Computed values

| crystal | space group | case | functional | volume [Å³/atom] | measured |
|---|---|---|---|---|---|
| H8TiN2F6 | P-3m1 | - | vdW-DF2 | 8.7 | volume 8.39 Å³/atom (diffraction) |
| Ti4RuFe3 | I4/mmm | at 4 GPa | PBEsol | 12.6 | - |
| titanium monocarbide | P-6m2, No. 187 | - | HISS | 10.5 | TiC (Fm-3m): volume 10.13 Å³/atom (diffraction) |
| Al2Ta5W | P-4m2, No. 115 | - | HSEsol | 16.7 | - |
| AgBaCl6 | C2/m, No. 12 | - | PBEsol | 25.1 | - |
| C7H3ClN2O2 | P-1, No. 2 | at 6 GPa | r²SCAN+D3(BJ)-ATM | 9.7 | C7H3ClN2O2 (P-1) at ambient pressure: volume 12.91 Å³/atom (294 K, diffraction) |
| NbAlCo | P63/mmc | - | SevenNet-l3i5 (machine-learned potential) | 14.6 | - |
| CdCu2S3SeSn | P1, No. 1 | - | PBEsol | 21.5 | - |
| Nb3Se | Pm-3n, No. 223 | - | PET-OMAD-S (machine-learned potential) | 16.6 | - |
| CoTi | Pm-3m, No. 221 | -1.2% uniaxial strain along [111] | BEEF-vdW | 13.3 | - |
| NbTa6W5 | Immm, No. 71 | -1% biaxial strain in the (001) plane | PET-OMAD-S (machine-learned potential) | 16.6 | - |
| Al2CuTi3 | P-3m1, No. 164 | - | r2SCAN | 15.5 | - |